First-principles data

Within GFN1-xTB (tight binding), Ag2 Cl6 Cu3 Na1 (P31m, trigonal) (remark: doubtful) is found to have a hole eff. mass (directional harmonic avg.) of 3.619 m₀.
Within DFT-LDA, Br1 Cl1 H4 Mn1 O2 (Cm, monoclinic) is found to have a calculated band-gap energy of 1.57 eV.
Selenium substituting for sulfur (next to 1 Cd and 3 Mg) in Cd1 Mg1 S2 (P3m1, trigonal) (1 in every 18 substituted) was studied in GGA-PBEsol, where its ΔE_sub equals 0.34 eV.
A (10-11)-oriented surface of C (carbon) (R-3, rhombohedral) (13.4 Å layer with hydrogen surface passivation) was studied in HSE06@PBE, where its conduction band minimum below the vacuum level equals 0.81 eV.
A neutral Ga vacancy (site 3 of 4) in Ga4Se3S (P3m1) (32-atom cell) was studied in PBE+D3(BJ), where its average outward displacement of the defect's nearest neighbors equals -0.603 Å and its maximum atomic displacement in the host lattice equals 1.171 Å.
Bromine substituting for selenium (site 4 of 5) in Cd6 S1 Se5 (Cm, monoclinic) (1 in every 15 substituted) was studied in PET-OMAD-S (machine-learned potential), where its ΔE_sub equals -0.03 eV.
Ca2 In1 N1 (Cmcm, orthorhombic) was studied in PET-OMat-S (machine-learned potential), where its formation energy per atom equals -0.72 eV/atom.
Within GGA-PBE, a neutral nitrogen monovacancy (next to 3 Hf and 3 Zr) in Hf1 N3 Zr2 (P-3m1, trigonal) (24-atom supercell) is found to have a near-Fermi-level density of states (DOS, window half-width ≈ 0.4 eV) of 0.340 states/eV per atom.
Within GGA-PBEsol, neutral antisite hafnium on the zirconium sublattice in a sheet of Hf1 S4 Zr1 (36-atom supercell) is found to have a conduction band minimum below the vacuum level of 5.30 eV.
The (11-20) surface of Si2GeSn (P3m1) (4.1 Å film, hydrogen-capped) was studied in r2SCAN meta-GGA, where its conduction band minimum below the vacuum level equals 2.86 eV.
Within PBE+D3(BJ), a 2D sheet of As1 Cl1 Ta1 (R3m, rhombohedral) (1-layer-thick film) is found to have an energy of cleavage of 0.54 J m⁻².
Au1 Br2 Cs1 I1 (Fmmm, orthorhombic) was studied in GGA-PBE, where its CsAuBr3–CsAuI3 mixing energy (I4/mmm endmembers as reference) equals -2.031 meV per atom.
Within GGA-PBEsol, the Al2 Ga1 In1 P4 (11-20) surface (P3m1, trigonal) (7.8 Å thick film) is found to have a conduction band minimum below the vacuum level of 3.85 eV.
The (001) surface of alpha-Sr2VO4 (I4/mmm) (6.3 Å film) was studied in GGA-PBEsol, where its surface energy σ equals 0.68 J m⁻².
Au substituting for Zn in Mg2ZnO3 (P-3m1) (1 in 4) was studied in PBE+D3(BJ), where its calculated energy gap between occupied and unoccupied states equals 0.128 eV.
Within GGA-PBE, the Bi2 Sb2 Se3 Te3 (0 1 0) surface (Cm, monoclinic) (8.4 Å thick film) is found to have an average distance from each atom to its closest neighbor of 2.728 Å, a film thickness measured between the outermost atomic centers of 9.537 Å and a shortest interatomic distance d_min of 2.567 Å.
Within r2SCAN+rVV10, a 2D sheet of Bi2 S1 Te2 (R-3m, rhombohedral) (N = 2 layers) is found to have a valence band maximum below the vacuum level of 5.28 eV.
Ca1 Cd2 P2 (P-3m1, trigonal) was studied in PBE+D3(BJ), where its atomic volume equals 21.9 A^3/atom. When it is measured, the volume is 22.28 Å³/atom (diffraction).
A neutral rhodium monovacancy in Rh2 Y1 (Fd-3m, cubic) (24-atom supercell) was studied in LAK, where its near-Fermi-level density of states (DOS, window half-width ≈ 0.4 eV) equals 0.665 states/eV per atom.
Neutral lithium in an interstitial position in Ga1 In1 P1 Sb1 (Pmm2, orthorhombic) (32-atom supercell, elemental reference states) was studied in GGA-PBEsol, where its ΔEf equals -0.35 eV.
Within GGA-PBEsol, Cd1 Mg1 Te4 Zn2 (Cm, monoclinic) is found to have a lowest ω_opt(Γ) (< 0 if imaginary) of 32.49 cm^-1.
Sn4As3P (Pm-3m) was studied in r2SCAN+SOC, where its near-Fermi-level density of states (DOS, window half-width ≈ 0.4 eV) equals 0.334 states/eV per atom.
C substituting for N (next to 6 Zr) in Hf3Zr4N7 (P-1) (1 in 14) was studied in GGA-PBE, where its near-Fermi-level density of states (DOS, window half-width ≈ 0.4 eV) equals 0.315 states/eV per atom.
Within GGA-PBEsol, a (0 1 0)-oriented surface of HfSiO4 (hafnium(IV) silicate) (Cmmm, orthorhombic) (9.8 Å thick film) is found to have a calculated band-gap energy of 1.04 eV. Measurements on bulk HfSiO4 (amorphous) find a band gap of 6.0 eV.
Within GGA-PBE, a (110)-oriented film of ScSe (scandium monoselenide) (around 12 angstroms thick, outermost selenium swapped out for sulfur) is found to have an electron work function of 2.94 eV.
Within GGA-PBE, Hg1 I1 Na2 S1 (P4/mmm, tetragonal) (remark: doubtful: the cell and its end members may not have kept one structure) is found to have a Na3SI–Hg3SI mixing energy (Pm-3m endmembers as reference) of -69.33 meV per atom.
Within GGA-PBE, Co3 Ga1 (P63/mmc, hexagonal) is found to have a net magnetization of 0.96 μB/atom.
Within rev-vdW-DF2, a 2D sheet of S1 Se1 Sn1 Zn1 (R3m, rhombohedral) (N = 2 layers) (remark: doubtful) is found to have a conduction band minimum below the vacuum level of 4.17 eV.
Mn1 Mo1 (Cmmm, orthorhombic) was studied in GGA-PBE, where its near-Fermi-level density of states (DOS, window half-width ≈ 0.2 eV) equals 0.963 states/eV per atom, its mean magnitude of the group velocity on the Fermi surface equals 4.385 10⁵ m/s, its spin polarisation near the Fermi level equals 39.30 % and its largest local magnetic moment (spin contribution) equals 1.525 Bohr magnetons.
N1 Nb1 Ta1 (P31m, trigonal) was studied in DFT-LDA, where its near-Fermi-level density of states (DOS, window half-width ≈ 0.4 eV) equals 0.406 states/eV per atom.
Within PET-OMat-S (machine-learned potential), antimony substituting for germanium (site 1 of 6) in Ge2 Si1 Sn1 (P3m1, trigonal) (1 in every 18 substituted) is found to have a ΔE_sub of 0.40 eV.
A 2D sheet of GeSb2Te4 (GST-124) (R3m, rhombohedral) (1-layer-thick film) was studied in optB86b-vdW (remark: doubtful: it includes the strain energy of another functional's geometry), where its formation energy per atom equals -0.05 eV/atom.